[PBEsol] Cu2La (P6/mmm): density of states within about 0.2 eV of the Fermi level = 0.606 states/eV per atom, mean Fermi velocity = 5.452 10⁵ m/s, Drude plasma energy (mean over directions) = 5.237 eV, Drude plasma energy (in the basal plane) = 5.617 eV, Drude plasma energy (along c) = 4.378 eV, resistivity times mean free path, ρλ (mean over directions) = 10.99 10⁻¹⁶ Ω m²
[PBEsol] Heusler InCu2Y (Fm-3m): volume = 17.5 Å³ per atom [measured: volume 17.98 Å³/atom (diffraction)]
[PBE] face-centered cubic rhodium: Poisson's ratio (Hill average) = 0.254, longitudinal speed of sound in a polycrystal = 6.117 km/s, transverse speed of sound in a polycrystal = 3.513 km/s, elastic Debye temperature = 480.3 K [measured: Poisson's ratio 0.26 (fcc, 298 K, annealed), longitudinal speed of sound 6190 m/s, or 6.19 km/s (fcc, 293 K), transverse speed of sound 3470 m/s, Debye temperature 480 K (fcc)]
[HSE06@PBE] rock-salt PbSe (Fm-3m), +3% uniaxial strain along [001]: calculated band gap = 0.60 eV [measured: unstrained PbSe (Fm-3m): band gap 0.28 eV (300 K)]
[r²SCAN] TiNi2Al (Fm-3m): resistivity at 300 K = 45.6 μΩ cm
[r2SCAN+rVV10] cristobalite-type boron arsenate: shear modulus (Hill average) = 45.27 GPa, Young's modulus (Hill average) = 108.3 GPa, elastic constant C11 = 124.3 GPa, elastic constant C12 = -11.61 GPa, elastic constant C13 = 53.72 GPa
[GFN1-xTB (tight binding)] diamond (carbon), (001) in-plane biaxial strain of -2%: volume = 5.4 Å³ per atom [measured: unstrained C (Fd-3m): volume 5.67 Å³/atom (283 K, diffraction)]
[PBEsol] AlBaGeH (P3m1), uniaxial strain ε = +1.6% along [0001]: transverse speed of sound in a polycrystal = 2.863 km/s, elastic Debye temperature = 341.0 K
[HSE06@PBE] wurtzite zinc oxide, (0001) in-plane biaxial strain of +0.5%: calculated smallest direct gap = 2.580 eV [measured: unstrained ZnO (P63mc): band gap 3.37 eV (300 K)]
[LDA] NaCl-type rubidium iodide: bulk modulus = 15 GPa [measured: bulk modulus 10.6 GPa (rocksalt, 293 K)]
[PBEsol+D3(BJ)] K2S (potassium sulfide) (Fm-3m): calculated band gap = 2.49 eV
[r²SCAN] MoTiSi (I4_1md): Drude plasma energy (mean over directions) = 2.558 eV, Drude plasma energy (in the basal plane) = 2.807 eV, Drude plasma energy (along c) = 1.970 eV, resistivity times mean free path, ρλ (mean over directions) = 22.05 10⁻¹⁶ Ω m², resistivity times mean free path, ρλ (in the basal plane) = 19.01 10⁻¹⁶ Ω m², resistivity times mean free path, ρλ (along c) = 32.41 10⁻¹⁶ Ω m²
[PBEsol] Zn4TeSe3 (P-43m): density = 5.468 g/cm³, mean distance to the nearest neighbour = 2.476 Å, lattice constant a = 5.750 Å, mean distance from Se to its 4 nearest neighbours = 2.462 Å, mean distance from Te to its 4 nearest neighbours = 2.578 Å
[LDA] InAl2P2As (P3m1): volume = 22.3 Å³ per atom
[PET-OMat-S (machine-learned potential)] D022 niobium trialuminide: volume = 16.0 Å³ per atom
[PBEsol] Li2ZrN2 (lithium zirconium nitride) (P-3m1): elastic constant C13 = 58.48 GPa, elastic constant C33 = 204.8 GPa, elastic constant C44 = 108.4 GPa, Poisson's ratio (Hill average) = 0.168, longitudinal speed of sound in a polycrystal = 8.217 km/s, transverse speed of sound in a polycrystal = 5.192 km/s